Computed values

As measured, bulk GaS (P63/mmc) has a smallest direct gap of 2.92 eV (modulated reflectance at room temperature). When a 2D sheet of 2H-gallium(II) sulfide (1 layer) is calculated with HSE06@PBE, the theoretical smallest direct gap is 3.697 eV.